MS2 run on NaTaN2 (R-3m) finished: calculated largest gap near EF = 1.417 eV, calculated highest occupied to lowest unoccupied eigenvalue gap = 1.417 eV
GFN1-xTB (tight binding) run on Ge3Si5 (P3m1) finished: calculated largest gap near EF = 0.226 eV, calculated highest occupied to lowest unoccupied eigenvalue gap = 0.226 eV
HSE06 run on Y2Sc4In2CN7 (Fdd2), long dopant–dopant distance (remark: doubtful: the moment doesn't fit the electron count, so bands are partly filled on this k-mesh) finished: calculated largest gap near EF = 1.023 eV, calculated highest occupied to lowest unoccupied eigenvalue gap = 0.000 eV, net spin magnetisation per cell = 1 μB, maximum spin magnetic moment on a single atom = 0.181 μB
r²SCAN run on ScCu2GaO4 (P-3m1), neutral interstitial lithium, simulation box of 32 atoms finished: calculated largest gap near EF = 1.238 eV, calculated highest occupied to lowest unoccupied eigenvalue gap = 0.000 eV
PBE run on layered lithium cobalt dioxide (R-3m), tin substituting for cobalt, 1-in-13 doping, with +2% equibiaxial strain parallel to (0001) finished: calculated largest gap near EF = 0.842 eV, calculated highest occupied to lowest unoccupied eigenvalue gap = 0.000 eV
r²SCAN run on lead zirconate titanate 50/50 (P4mm) finished: calculated largest gap near EF = 2.796 eV, calculated highest occupied to lowest unoccupied eigenvalue gap = 2.796 eV
r2SCANh run on Mg3S2Se (R3) finished: calculated largest gap near EF = 4.370 eV, calculated highest occupied to lowest unoccupied eigenvalue gap = 4.370 eV
PBE run on Sc6AlInN8 (P2/m), neutral interstitial hydrogen, simulation box of 32 atoms finished: calculated largest gap near EF = 0.511 eV, calculated highest occupied to lowest unoccupied eigenvalue gap = 0.000 eV
PBE run on MgZnF4 (Cmmm), indium substituting for zinc, on 1 of 4 sublattice sites (remark: doubtful: the moment doesn't fit the electron count, so bands are partly filled on this k-mesh) finished: calculated largest gap near EF = 3.577 eV, calculated highest occupied to lowest unoccupied eigenvalue gap = 0.000 eV
HSE06 run on tetragonal hafnium(IV) oxide, titanium substituting for hafnium, 1-in-8 doping, with -3% equibiaxial strain parallel to (001) finished: calculated largest gap near EF = 5.029 eV, calculated highest occupied to lowest unoccupied eigenvalue gap = 5.029 eV; vs observed: undoped HfO2 (phase not stated): band gap = 5.68 eV
B3LYP run on Sc3C2F (P-3m1), neutral vacancy on the scandium sublattice (6-fold site), simulation box of 24 atoms finished: calculated largest gap near EF = 0.391 eV, calculated highest occupied to lowest unoccupied eigenvalue gap = 0.000 eV, net spin magnetisation per cell = 3 μB, maximum spin magnetic moment on a single atom = 0.346 μB
PBE run on MgZnSSe (P3m1), neutral vacancy on the selenium sublattice (next to 1 Mg and 3 Zn), simulation box of 48 atoms finished: calculated largest gap near EF = 1.329 eV, calculated highest occupied to lowest unoccupied eigenvalue gap = 1.329 eV
r²SCAN run on K5SnAs3 (P21/c) finished: calculated largest gap near EF = 0.996 eV, calculated highest occupied to lowest unoccupied eigenvalue gap = 0.996 eV
WC run on MgZnO2 (R-3m), neutral Mg vacancy, 32-atom cell finished: calculated largest gap near EF = 2.143 eV, calculated highest occupied to lowest unoccupied eigenvalue gap = 0.000 eV; vs observed: Mg0.5Zn0.5O (alloy): band gap = 4.5 eV (film)
LDA run on GeSi3O8 (Cmmm), neutral germanium-on-silicon antisite defect (site 1 of 2), simulation box of 24 atoms finished: calculated largest gap near EF = 3.865 eV, calculated highest occupied to lowest unoccupied eigenvalue gap = 3.865 eV
HSE06+D3(BJ)-ATM run on w-aluminium nitride, ε_biaxial = +1%, strain plane (0001) finished: calculated largest gap near EF = 5.372 eV, calculated highest occupied to lowest unoccupied eigenvalue gap = 5.372 eV; vs observed: unstrained AlN (wurtzite, P63mc): band gap = 6.2 eV (300 K, direct)
PBE run on GeSi5N8 (I-4), neutral vacancy on the silicon sublattice (site 1 of 2), simulation box of 28 atoms finished: calculated largest gap near EF = 2.815 eV, calculated highest occupied to lowest unoccupied eigenvalue gap = 0.000 eV
HSE06 run on SnSSe, freestanding sheet, at an in-plane biaxial strain of +2.4% finished: calculated largest gap near EF = 1.840 eV, calculated highest occupied to lowest unoccupied eigenvalue gap = 1.840 eV
r²SCAN run on chalcopyrite copper aluminium disulphide finished: calculated largest gap near EF = 2.296 eV, calculated highest occupied to lowest unoccupied eigenvalue gap = 2.296 eV; vs observed: band gap = 3.58 eV (single crystal, A exciton series limit, low temperature, exciton reflectivity)
PBE+D3 run on MgZn3O4 (P3m1), neutral interstitial oxygen, simulation box of 32 atoms finished: calculated largest gap near EF = 1.573 eV, calculated highest occupied to lowest unoccupied eigenvalue gap = 1.573 eV; vs observed: MgZn3O4 (alloy, P63mc): band gap = 3.83 eV (film, optical absorption)
HSE06 run on Ge5SnN8 (Pm), neutral Sn-on-Ge antisite (site 2 of 5), 28-atom cell finished: calculated largest gap near EF = 2.704 eV, calculated highest occupied to lowest unoccupied eigenvalue gap = 2.704 eV
PBE0@PBE run on CdS (R3m), under -0.75% of biaxial strain in the (111) plane finished: calculated largest gap near EF = 2.884 eV, calculated highest occupied to lowest unoccupied eigenvalue gap = 2.884 eV; vs observed: unstrained CdS (wurtzite, P63mc): band gap = 2.45 eV (direct)
RPBE run on CdZnSSe (P3m1) finished: calculated largest gap near EF = 0.852 eV, calculated highest occupied to lowest unoccupied eigenvalue gap = 0.852 eV; vs observed: Cd0.5Zn0.5S0.5Se0.5 (wurtzite, P63mc): band gap = 2.43 eV (film, 300 K, optical transmission)
PBEsol run on InGa2AlO6 (R3), neutral vacancy on the indium sublattice, simulation box of 40 atoms finished: calculated largest gap near EF = 2.903 eV, calculated highest occupied to lowest unoccupied eigenvalue gap = 0.000 eV